DFT results

BEEF-vdW gives YLaSi2O7 in C2, no. 5 a maximum zone-centre vibrational frequency of the computational cell of 969.9 1/cm.
HSE06+D3(BJ) gives Sb2SeTe2 in P2/m a calculated band gap of 0.22 eV. When Sb2SeTe2 (alloy, R-3m) is measured, the band gap is 0.38 eV (4.2 K, infrared transmission).
HISS gives Sn substituting for Ru in Ru4Cu3O12 in Im-3 (12.5% Sn) a DOS near EF (about ±0.4 eV) of 0.020 states/eV per atom.
PET-MAD-S 1.6 (machine-learned potential) gives CuIr2Ta in I4/mmm, no. 139 a minimum optical phonon frequency ω_min at the Γ point (imaginary modes negative) of 129.3 1/cm.
PBEsol predicts that a (001) slab of RhCa2F8 in C2/m, no. 12 (8.5 Å film) has a net magnetization of 0.09 Bohr magnetons per atom.
HSE06 predicts that the neutral gallium vacancy (site 2 of 4) in Al3Ga4As7 in Imm2, no. 44 (28-atom cell) has a calculated width of the largest electronic gap close to EF of 1.371 eV and a calculated energy of the lowest unoccupied state relative to the highest occupied state of 0.000 eV.
HSE06 gives a (10-10) slab of CoFe3Ta2 in P6_3/mmc, no. 194 (12.2 Å film) a net magnetization of 1.69 Bohr magnetons per atom.
rMS-RPBEl gives a (110) slab of InAuMgCa in C2/m, no. 12 (4.1 Å film) a workfunction of 2.83 eV.
TM predicts that a (10-10) slab of Zr2ScN3 in P-3m1, no. 164 (11.1 Å film) has a DOS near EF (about ±0.2 eV) of 0.374 states/eV per atom.
BEEF-vdW gives SnGa3Al2Ag2Ba2 in C2, no. 5 a DOS near EF (about ±0.4 eV) of 0.404 states/eV per atom.
r2SCAN gives a (100) slab of RhV7 in I4/mmm, no. 139 (4.2 Å film) a workfunction of 4.63 eV.
r2SCAN predicts that O substituting for N in Mo3Pd2N in P4132 (1 in 4) has a DOS near EF (about ±0.4 eV) of 0.494 states/eV per atom.
HSE06 gives the (10-10) surface of LaPdHg in P-62m (20.0 Å film) (remark: doubtful: it includes the strain energy of another functional's geometry) an E_surf of 1.07 J/m².
SOGGA gives a neutral vanadium interstitial in VHf2Ba3O9 in P-3m1, no. 164 (30-atom cell) a spin polarization near the Fermi level of 77.72 %, a total magnetization of the cell of 6.634 Bohr magnetons and a maximum site-projected spin moment of 2.445 Bohr magnetons.
SevenNet-0 (machine-learned potential) predicts that NiTi2 in Cmcm, no. 63 has a mean atomic volume of 14.9 Å^3/atom. When NiTi2 (Fd-3m) is measured, the volume is 15.11 Å³/atom (diffraction).
LDA predicts that a (010) slab of Zr3Fe2Si4 in C2/m, no. 12 (7.8 Å film) has a workfunction of 4.30 eV.